First-principles data

Task: estimate the PBEsol result for NaCrSe2 [R-3m].
Answer: a-axis lattice constant 3.719 angstrom, c-axis lattice parameter 20.25 angstrom, mass per unit volume 4.784 g/cm3, mean nearest-neighbour distance 2.637 angstrom and min. internuclear distance 2.530 angstrom
When NaCrSe2 (R-3m) is measured, a = 3.708, c = 20.29 Å (CsCl2I type).

Q: What does SevenNet-0 (machine-learned potential) give for sinoite (Si2N2O)?
A: The mean atomic volume is 12 Å3/atom.
In the lab, it shows a volume of 11.70 Å³/atom (diffraction).

Q: What does GFN1-xTB (tight binding) give for CuAu-ordered GaAlAs2 [P-4m2]?
A: The B_0 is 62 GPa.

Q: What does r2SCAN give for the GdFeO3-type SrRuO3(001) surface (slab thickness = 8.3 Å)?
A: The density of states within about 0.2 eV of the Fermi energy is 0.847 states/eV per atom.

Q: What does PBEsol+U give for Mn2O3 [Ia-3]?
A: The theoretical width of the largest electronic gap close to E_F is 0.276 eV and the theoretical occupied-unoccupied gap is 0.000 eV.
As measured, Mn2O3 (Ia-3) has a band gap of 1.4 eV (film, optical absorptance).

Task: estimate the LDA result for a neutral P vacancy in wurtzite GaP [P63mc] (under -1.5% of biaxial strain in the (0001) plane, 36-atom cell, P-rich) (remark: doubtful: it includes the strain energy of another functional's geometry).
Answer: E_form 3.5 eV

Q: What does rVV10 give for a neutral Pt vacancy in PtPdSe4 [P2/m] (24-atom host supercell) (remark: doubtful: the cell, or its vacuum, may be too small for this result)?
A: The density of states within about 0.4 eV of the Fermi energy is 0.454 states/eV per atom.

Task: estimate the LAK result for the (010) surface of BaNCSCl [P21/m] (9.3 Å film).
Answer: theoretical direct band gap 4.643 eV

Q: What does PBE+D3(BJ) give for AlB2P2Sb [P3m1]?
A: The theoretical direct band gap is 0.470 eV.

Q: What does PBEsol give for the ZrTiO4(010) surface [Pc] (slab thickness = 14.9 Å)?
A: The E_vac − E_VBM is 7.2 eV.

Task: estimate the PBE+D3(BJ) result for the (010) surface of Ga2AlAs3 [Imm2] (18.1 Å film).
Answer: EA 4.2 eV

Q: What does PBE give for CuGaS2 [Pmn21]?
A: The density of states within about 0.4 eV of the Fermi energy is 0.066 states/eV per atom.

Task: estimate the PBE result for the wurtzite InSb(11-20) surface (slab thickness = 7.0 Å).
Answer: EA 4.2 eV
Experimentally, InSb (zincblende, F-43m) has an electron affinity of 4.59 eV (298 K).

Q: What does PBEsol give for moncheite (PtTe2)?
A: The ΔH_f is -0.4 eV/atom.
In experiments on PtTe2 (P-3m1), the formation enthalpy is -81 kJ/mol, or -0.28 eV/atom (powder, 298.15 K, calorimetry).

Q: What does PBE give for a neutral O vacancy (site 1 of 2) in Mg2GeSiO6 [R3] (40-atom cell, from the pure elements)?
A: The E_form is 5.7 eV.

Task: estimate the PBEsol result for ScInGa2O6 [R3].
Answer: static relative permittivity 16

Q: What does PBE give for the ilmenite NiTiO3(10-11) surface (slab thickness = 8.4 Å)?
A: The mean nearest-neighbour distance is 1.868 angstrom, the vertical distance between the film's topmost and bottommost nuclei is 7.790 angstrom and the min. internuclear distance is 1.757 angstrom.

Task: estimate the PBE+D3(BJ) result for an ultrathin sheet of MoSeTe [Pm] (2-layer-thick film).
Answer: mean nearest-neighbour distance 2.605 angstrom, thickness t measured between outermost atomic centres 23.65 angstrom and mean spacing of neighbouring layers 13.25 angstrom

Q: What does r2SCAN give for the (100) surface of ZrLi [P4/nmm] (7.5 Å film)?
A: The density of states within about 0.2 eV of the Fermi energy is 0.859 states/eV per atom.

Q: What does revTPSS give for rock-salt LiCl [Fm-3m] (remark: doubtful: it includes the strain energy of another functional's geometry)?
A: The ΔH_f is -1.9 eV/atom.
In experiments on it, the formation enthalpy is -408.7 kJ/mol (298.15 K).

Task: estimate the HSE06@PBE result for the NaBiS2(010) surface [Fdd2] (slab thickness = 5.8 Å).
Answer: E_vac − E_VBM 5.2 eV

Q: What does PBE give for NaLiTa2O6 [R3]?
A: The harmonic mean of the directional hole effective masses is 2.507 m0.

Q: What does PBE give for a thin (001)-oriented layer of Ti2Ag (around 12 Å in thickness)?
A: The work function is 4.0 eV.

Q: What does r2SCAN give for the Sc2GaN3(010) surface [Immm] (slab thickness = 4.5 Å)?
A: The E_vac − E_VBM is 4.1 eV.

Q: What does r2SCAN give for the B2 HfCo(110) surface [Pm-3m] (slab thickness = 13.2 Å) (remark: not the ground state; doubtful: it includes the strain energy of another functional's geometry)?
A: The surface energy is 2.2 J m-2.

Task: estimate the PBE result for the GeSiO4(110) surface [C2221] (slab thickness = 10.2 Å).
Answer: mean nearest-neighbour distance 1.668 angstrom, vertical distance between the film's topmost and bottommost nuclei 6.892 angstrom and min. internuclear distance 1.631 angstrom

Task: estimate the PBEsol result for Ge2SnSi3N8 [C2].
Answer: electron effective mass m* 0.31 m0

Q: What does LDA give for Co [Fm-3m]?
A: The total magnetic moment per atom is 1.6 μB/atom.
As measured, Co (Fm-3m) has a saturation moment per atom of 1.7 μB (fcc, bulk phase value).

Q: What does PBEsol give for Ta4Si3C [Pm-3m]?
A: The density of states within about 0.4 eV of the Fermi energy is 0.531 states/eV per atom.

Q: What does rev-vdW-DF2 give for an ultrathin sheet of MnFeTe2 [P-4m2] (2-layer-thick film)?
A: The density of states within about 0.2 eV of the Fermi energy is 0.555 states/eV per atom, the spin polarization P close to the Fermi level is 37.98 % and the largest single-site spin moment (m_max) is 2.181 μ_B.

Q: What does PBE give for RhCo2Pt3 [P4/mmm]?
A: The a-axis lattice constant is 2.714 angstrom, the c-axis lattice parameter is 11.38 angstrom, the mass per unit volume is 15.97 g/cm3, the mean nearest-neighbour distance is 2.659 angstrom and the min. internuclear distance is 2.642 angstrom.

Q: What does r2SCAN give for N on the C site in TiTaC2 [R-3m] (1 of 14 replaced)?
A: The substitutional energy is -1.4 eV.